Simulation summary

monoclinic Cd₂Ge₂AsP₃ (C2, no. 5) by r²SCAN+rVV10 → V/N 22.9 Å^3/atom
PbSnSeS (Pmm2), +2% biaxial strain in the (100) plane by SevenNet-l3i5 (machine-learned potential) → V/N 28.6 Å^3/atom
trigonal BaCaAg₂Zn₂ (P-3m1, no. 164) by HSE → V/N 26.5 Å^3/atom
Rb2HOBr (P21/m), +0.5% uniaxial strain along [001] by PET-MAD-S 1.6+D3(BJ) (machine-learned potential) → V/N 25.6 Å^3/atom
tetragonal ScAu₅Si (P4/mmm, no. 123) by r²SCAN+SOC → V/N 17.9 Å^3/atom
trigonal ZnGa₂GeO₆ (P-3m1, no. 164) by r²SCAN+D3(BJ)-ATM → V/N 11.0 Å^3/atom
tetragonal CaCuPtSi₂ (I-4m2, no. 119) by GGA-PBEsol → V/N 16.5 Å^3/atom
orthorhombic Si₂CGe (Fmm2, no. 42), -0.8% uniaxial strain along [001] by HSE → V/N 16.2 Å^3/atom
Cd3Ag (Cmmm) by r²SCAN → V/N 20.0 Å^3/atom
GaAl4As5 (R3m) by GFN1-xTB (tight binding) → V/N 22.1 Å^3/atom
monoclinic CuAl₂Se₃I (Cm, no. 8) by GGA-PBEsol → V/N 24.7 Å^3/atom
rhombohedral GdScO₂ (R-3m, no. 166) by r²SCAN → V/N 17.4 Å^3/atom
triclinic Al₂SeSH₂ (P1, no. 1) by rVV10 → V/N 20.1 Å^3/atom
trigonal BaCdO₂ (P3₁21, no. 152) by SCAN+rVV10 → V/N 19.4 Å^3/atom [measured: BaCdO2 (Pnma): volume 16.86 Å³/atom (diffraction)]
tetragonal KNaCdSnS₄ (I-4, no. 82) by DFT-LDA → V/N 25.0 Å^3/atom
In2Ga2AsP2Sb (P2), at 1.5 GPa by GGA-PBEsol → V/N 24.8 Å^3/atom
Sc2S2Se (Immm), +2% uniaxial strain along [001] by GGA-PBEsol → V/N 22.2 Å^3/atom
trigonal SnGe₂ (P-3m1, no. 164), +0.5% biaxial strain in the (0001) plane by r²SCAN → V/N 27.1 Å^3/atom
orthorhombic TaPt₂ (Immm, no. 71) by HSE → V/N 15.7 Å^3/atom [measured: TaPt2 (Cmcm): volume 15.90 Å³/atom (diffraction)]
CaHfPt2 (P4/mmm) by HSE → V/N 20.2 Å^3/atom
half-Heusler ZrIrAs (F-43m, no. 216) by SCAN → V/N 18.7 Å^3/atom
damiaoite (PtIn₂) by HSEsol → V/N 21.2 Å^3/atom [measured: volume 21.37 Å³/atom (diffraction)]
monoclinic SrAuSi₂P₃ (P2₁/m, no. 11) by GGA-PBEsol → V/N 21.4 Å^3/atom
Ta3Nb2N5 (P-6m2) by SevenNet-0 (machine-learned potential) → V/N 11.0 Å^3/atom
LiTcCl6 (C2/m) by rVV10 → V/N 22.2 Å^3/atom
tetragonal MnPbSeTe (P4mm, no. 99) by r²SCAN+rVV10 (remark: not the ground state) → V/N 28.3 Å^3/atom
rhombohedral Ba₂Cd₃Ge (R-3m, no. 166) by SCAN+rVV10 → V/N 27.6 Å^3/atom
tetragonal W₃Cr₅ (P4/mmm, no. 123) by GGA-PBEsol → V/N 12.9 Å^3/atom
tetragonal ordered Mg₀.₅Cd₀.₅S (P-4m2, no. 115), -2.4% biaxial strain in the (001) plane by GGA-PBEsol → V/N 23.3 Å^3/atom
orthorhombic TiPO₄ (titanium(III) phosphate) (Cmcm, no. 63) by SOGGA11 → V/N 11.4 Å^3/atom [measured: volume 11.09 Å³/atom (diffraction)]
Hf2V2CN3 (P4/mmm) by r²SCAN (remark: doubtful) → V/N 10.7 Å^3/atom
monoclinic La₃Te₂S (C2/m, no. 12) by r²SCAN+rVV10 → V/N 30.7 Å^3/atom